Computed values

According to MS0, Nb2VMo (space group Fm-3m) has an average DOS within approximately ±0.2 eV of the Fermi level of 1.232 states/eV per atom and a mean carrier speed at the Fermi energy of 4.893 10⁵ m/s.
At the rVV10 level, TaWCSe2 (space group P3m1) shows a frequency of the lowest Γ-point optical mode (negative values denote imaginary frequencies) of 100.2 cm-1.
At the DFT (r2SCAN) level, PGaSO6 (space group P312) shows an enthalpy of formation of -0.92 eV/atom.
At the DFT (PBEsol) level, CdZnSi2As4 (space group I-4) (+2% biaxial strain in the (100) plane, other dimensions held) shows a frequency of the lowest Γ-point optical mode (negative values denote imaginary frequencies) of 60.16 cm-1.
At the DFT (LDA) level, chromium hexafluoride (space group R-3) (external pressure of 1 GPa) shows a calculated band-gap energy of 1.81 eV.
According to DFT (r2SCAN), AgCuHgGeSe4 (space group I-4) (+1% (100) biaxial strain, out-of-plane dimension fixed) has a frequency of the lowest Γ-point optical mode (negative values denote imaginary frequencies) of 26.99 cm-1.
According to DFT (r2SCAN), PbGeP2 (space group I-42d) has an enthalpy of formation of 0.07 eV/atom.
According to HSE12s, BC8 silicon has an atomic volume of 18.0 Å3/atom. When Si (Ia-3) is measured, the volume is 18.26 Å³/atom (diffraction).
According to DFT (r2SCAN), Mg4ZnSe5 (space group R3m) (external pressure of 6 GPa) has a frequency of the lowest Γ-point optical mode (negative values denote imaginary frequencies) of 28.41 cm-1, a mean electronic dielectric constant ε∞ of 4.653, a n∞ (orientational average) of 2.157 and a birefringence Δn (ne − no) of -0.028.
At the DFT (r2SCAN) level, LaZnPO (space group R-3m) (remark: without LO-TO splitting) shows a highest Γ-point phonon frequency of 417 cm-1.
According to PET-OMAD-S (machine-learned potential), Sc3ZrO (space group Pm-3m) has a polycrystalline longitudinal sound velocity of 5.338 km s⁻¹, a speed of sound (shear waves, polycrystal) of 2.654 km s⁻¹ and a Debye temperature ΘD from the average sound velocity of 339.0 K.
At the hybrid DFT (HSE06) level, Pt5Cd (space group P4/mmm) shows a frequency of the lowest Γ-point optical mode (negative values denote imaginary frequencies) of 36.83 cm-1.
At the BEEF-vdW level, Sr2CaPbTe4 (space group P2/m) (+1.5% strain along [001], no Poisson relaxation) shows a frequency of the lowest Γ-point optical mode (negative values denote imaginary frequencies) of 36.70 cm-1.
At the HSE06+D3 level, Zn2Al2Se5 (space group P-3m1) shows a calculated band-gap energy of 1.26 eV.
According to WC, SnSi5 (space group I-4m2) has a CBM effective mass of 0.27 m_0.
According to MACE-MPA-0 (machine-learned potential), AlNbO4 (space group F-43m) has a shear modulus (VRH average) of 17.30 GPa, a Hill-averaged Young's modulus of 48.46 GPa, an elastic constant C11 of 96.06 GPa, an elastic constant C12 of 73.58 GPa, an elastic constant C44 of 23.10 GPa and a Voigt-Reuss-Hill Poisson ratio ν_VRH of 0.400.
According to DFT (PBEsol), Ag2ZnCl4 (space group I-42m) has a mean electronic dielectric constant ε∞ of 3.415, a n∞ (orientational average) of 1.848 and a birefringence Δn (ne − no) of -0.017.
At the DFT (r2SCAN) level, In3Al2P2Sb3 (space group R3m) (+3% isotropic strain within the (0001) plane) shows an a-axis lattice constant of 4.475 Å, a unit cell dimension c of 52.31 Å, a D_calc of 4.533 g/cm^3, a mean NN distance of 2.609 Å, a minimum distance from In to its nearest neighbors of 2.565 Å and a distance from indium to the furthest atom in its first coordination sphere of 2.845 Å.
At the optB88-vdW level, palladium ditelluride (space group Pnnm) (remark: without LO-TO splitting) shows a highest Γ-point phonon frequency of 149 cm-1.
At the DFT (r2SCAN) level, TlScF6 (space group R-3) (+3.6% uniaxial strain along [0001], other dimensions held) shows a frequency of the lowest Γ-point optical mode (negative values denote imaginary frequencies) of 95.88 cm-1, a mean electronic dielectric constant ε∞ of 2.414, a n∞ (orientational average) of 1.554 and a birefringence Δn (ne − no) of 0.049.
According to BLYP, TiAuAl2 (space group P4/mmm) (remark: without LO-TO splitting) has a highest Γ-point phonon frequency of 302 cm-1.
According to DFT (PBEsol), V2Ni2PtPd (space group Pmm2) has a polycrystalline longitudinal sound velocity of 5.736 km s⁻¹, a speed of sound (shear waves, polycrystal) of 2.961 km s⁻¹ and a Debye temperature ΘD from the average sound velocity of 424.4 K.
According to DFT (r2SCAN), B1 zirconium carbide has a K0 of 231 GPa. In experiments on it, the bulk modulus is 206 GPa (298 K).
According to DFT (PBEsol), In2Al3P5 (space group I-4m2) has an elastic constant C13 of 61.05 GPa, an elastic constant C33 of 111.0 GPa, an elastic constant C44 of 51.04 GPa, a Voigt-Reuss-Hill Poisson ratio ν_VRH of 0.285, a hardness (Vickers, empirical estimate) of 5.940 GPa and a polycrystalline longitudinal sound velocity of 6.149 km s⁻¹.